Simulation summary

ordered RuGe0.5Si0.5 (P4/mmm), substitutional arsenic impurity at the silicon site (As_Si), 12.5% As by r2SCAN -> length of lattice vector a 2.969 angstrom, lattice parameter c 5.967 angstrom, average distance from the impurity site to the 8 nearest atoms 2.572 angstrom, change in average atomic volume 0.930 %
Y2Al3N5 (R-3m) by PBEsol -> length of lattice vector a 3.127 angstrom, lattice parameter c 37.83 angstrom
HgCdSeTe (R3m), substitutional chlorine impurity at the selenium site (Cl_Se), 1 in 7 by PBE -> length of lattice vector a 4.580 angstrom, lattice parameter c 22.48 angstrom, average distance from the impurity site to the 4 nearest atoms 3.051 angstrom, change in average atomic volume 2.303 %
ordered Sn0.5Si0.5O2 (P-421m), substitutional germanium impurity at the tin site (Ge_Sn), 1 in 4 by PBEsol -> length of lattice vector a 4.439 angstrom, lattice parameter c 5.848 angstrom, average distance from the impurity site to the 6 nearest atoms 1.921 angstrom, change in average atomic volume -3.089 %
θ-Al2O3 by LDA -> length of lattice vector a 11.71 angstrom, unit cell dimension b 2.899 angstrom, lattice parameter c 5.600 angstrom; vs observed: a = 11.795, b = 2.91, c = 5.621 Å (powder, diffraction structure refinement, on the paper's own axes)
HgCd2S2Se (P3m1) by PBE -> length of lattice vector a 4.272 angstrom, lattice parameter c 10.48 angstrom
rock-salt InN, substitutional silicon impurity at the nitrogen site (Si_N), 1 in 16 by PBEsol -> length of lattice vector a 4.723 angstrom, average distance from the impurity site to the 6 nearest atoms 2.520 angstrom, change in average atomic volume 4.997 %
RuSi (P212121), under +1.5% of biaxial strain in the (001) plane by PBEsol -> length of lattice vector a 4.618 angstrom, unit cell dimension b 4.760 angstrom, lattice parameter c 4.760 angstrom
MoWSe3Te (P3m1) by rev-vdW-DF2 -> length of lattice vector a 3.359 angstrom, lattice parameter c 26.61 angstrom
LiH2OBr (Cmcm), substitutional tellurium impurity at the bromine site (Te_Br), 25% Te by PBEsol -> length of lattice vector a 8.629 angstrom, unit cell dimension b 7.985 angstrom, lattice parameter c 7.408 angstrom, average distance from the impurity site to the 2 nearest atoms 2.431 angstrom, change in average atomic volume 4.348 %
HgBrI (P-4m2), substitutional silver impurity at the mercury site (Ag_Hg) (next to 4 Br), 1 in 8 by PBE+D3(BJ) -> length of lattice vector a 4.288 angstrom, lattice parameter c 11.67 angstrom, average distance from the impurity site to the 4 nearest atoms 2.654 angstrom, change in average atomic volume -2.324 %
ThCr2Si2-type Ru2BaAs2 by PBE -> length of lattice vector a 4.195 angstrom, lattice parameter c 12.33 angstrom, density 7.489 g/cm3, average nearest-neighbor distance ⟨dNN⟩ 2.648 angstrom, closest atom–atom distance 2.437 angstrom; vs observed: a = 4.152, c = 12.25 Å (ThCr2Si2-type tetragonal, 300 K, powder XRD)